HSE gives the neutral Va(As) defect (5-fold site) in tetragonal NpAs2 (P4/nmm, no. 129) (supercell of 24 atoms) an electronic density of states near the Fermi level (within about 0.4 eV) of 0.332 states/eV per atom, a spin polarization near E_F of 22.14 %, a net spin magnetic moment per cell of 25.31 μ_B and a largest local magnetic moment (spin contribution) of 3.077 μ_B.
HISS gives a (110) slab of orthorhombic Sc2Cu2Sn (Cmmm, no. 65) (7.9 Å thick) (remark: doubtful: it includes the strain energy of another functional's geometry) a surface formation energy of 1.52 J/m².
GGA-PBEsol gives orthorhombic BaV2O6 (C222, no. 21) a heat of formation of -2.67 eV/atom. When it is measured, the formation enthalpy is -2280 kJ/mol, or -2.63 eV/atom (298 K, thermochemical tables).
HISS+SOC predicts that Hf2ZrNbS8 (Pm) has a theoretical band-gap energy of 0.00 eV.
HISS gives As substituting for Se in TaMoS3Se (R3m) (1 in 4) an electronic density of states near the Fermi level (within about 0.4 eV) of 0.386 states/eV per atom.
HISS predicts that monoclinic YAgS2 (C2, no. 5) has a theoretical band-gap energy of 2.65 eV.
GGA-PBEsol predicts that a (10-10) slab of hexagonal MnCu4In (P63mc, no. 186) (12.7 Å thick) has an electronic density of states near the Fermi level (within about 0.2 eV) of 0.411 states/eV per atom and a spin polarization near E_F of -12.89 %.
GGA-PBEsol gives Y3IrNi2Al3 (P-62m) a cell volume per atom of 18.2 Å³ per atom.
GGA-PBEsol gives rhombohedral TaMo6 (R-3, no. 148) a second-order elastic constant C33 of 401.9 GPa, a second-order elastic constant C44 of 138.2 GPa, a VRH Poisson's ratio of 0.305, a polycrystalline longitudinal sound velocity of 6.126 km/s, a polycrystalline shear wave velocity of 3.242 km/s and a Debye temperature from elastic constants of 431.7 K.
v2-sregTM predicts that the Sc(Zr) defect in cubic ZrCo2Al (Fm-3m, no. 225) (1-in-8 replacement) has an electronic density of states near the Fermi level (within about 0.4 eV) of 0.416 states/eV per atom, a spin polarization near E_F of 79.45 %, a net spin magnetic moment per cell of 7 μ_B and a largest local magnetic moment (spin contribution) of 0.615 μ_B.
r²SCAN gives a neutral Co vacancy in FeCoNi4 (Pmm2) (36-atom cell) an electronic density of states near the Fermi level (within about 0.4 eV) of 0.841 states/eV per atom, a spin polarization near E_F of -66.66 %, a net spin magnetic moment per cell of 43.7 μ_B and a largest local magnetic moment (spin contribution) of 3.099 μ_B.
r2SCAN+D3(BJ)+SOC gives the (101) surface of Ca3La4 (I4/mmm) (7.4 Å film) (remark: doubtful: it includes the strain energy of another functional's geometry) a surface formation energy of 0.78 J/m².
GGA-PBEsol predicts that a (10-10) slab of rhombohedral Sc4RhPt2Zn (R-3m, no. 166) (4.0 Å thick) has an E_vac − E_F of 3.27 eV.
HSE predicts that hexagonal K2AgAuTe2 (P-6m2, no. 187) (remark: doubtful: it includes the strain energy of another functional's geometry) has a heat of formation of -0.76 eV/atom.
r2SCAN+D3(BJ)-ATM gives a (110) slab of orthorhombic BeCdSe2 (Pmc21, no. 26) (13.5 Å thick) an EA of 3.61 eV.
r²SCAN gives the K(Ca) defect (6-fold site) in rhombohedral Ca4PdO6 (R-3c, no. 167) (1-in-16 replacement) an energy of substitution of 5.40 eV.